First-principles data

With r2SCAN+U, we obtain for the (110) surface plane of Mn2Te3O8 (space group C2/c) an ionization energy of 5.4 eV.
With DFT-r2SCAN, we obtain for the (010) surface plane of MnLaSrSbO6 (space group Pc) an ionization energy of 5.1 eV.
Calculations on the (011) surface plane of Ca2P2Se6 (space group P2_1/c) with DFT-r2SCAN yield an ionization energy of 5.8 eV.
Calculations on the (01-1) surface plane of SrMgNiP2O8 (space group P-1) with r2SCAN+U yield an ionization energy of 6.9 eV.
With r2SCAN+U, we obtain for the (110) surface plane of Mn4Y8Ba5O21 (space group I4/m) an ionization energy of 2.9 eV.
Calculations on the (011) surface plane of Zn2RaO3 (space group Immm) with DFT-r2SCAN yield an ionization energy of 3.6 eV.
Calculations on the (111) surface of Ba2ZnTeO6 (space group Fm-3m) with DFT-r2SCAN yield an ionization energy of 4.7 eV.
With DFT-r2SCAN, we obtain for the (0001) surface plane of VKTeO6 (space group P-31c) an ionization energy of 5.7 eV.
Calculations on the (010) surface of Mg2Zn3SeS4 (space group Cm) with r2SCAN+rVV10 yield an ionization energy of 6.3 eV.
Calculations on the (010) surface plane of In2ZnAg2S5 (space group Cm) with DFT-r2SCAN yield an ionization energy of 5.6 eV.
Calculations on the (100) surface plane of SnY2Te4 (space group C2/m) with r2SCAN+rVV10 yield an ionization energy of 4.8 eV.
Calculations on the (01-1) surface plane of SrZnVP2O8 (space group P-1) with r2SCAN+U yield an ionization energy of 4.5 eV.
Calculations on the (100) surface plane of Pb2B2O5 (space group P2_1/c) with r2SCAN+rVV10 yield an ionization energy of 5.3 eV.
With r2SCAN+U, we obtain for the (110) surface plane of NiBF5 (space group C2/c) an ionization energy of 9.6 eV.
With r2SCAN+U, we obtain for the (010) surface plane of Mo2GdTlO8 (space group Pbcn) an ionization energy of 6.7 eV.
Measurements on GeSe0.5S0.5 (alloy, Pnma) find an ionisation energy of 5.6 eV (XPS). With r2SCAN+rVV10, we obtain for the (001) surface plane of ordered GeSe0.5S0.5 (space group P2_1/m) an ionization energy of 5.0 eV.